Computed values

| formula | symmetry | theory | calculated band gap [eV] | measured |
|---|---|---|---|---|
| ε-InSe | P-6m2 | r²SCAN+rVV10 | 0.68 | band gap 1.31 eV (4 K, near-band-edge photoluminescence peak) |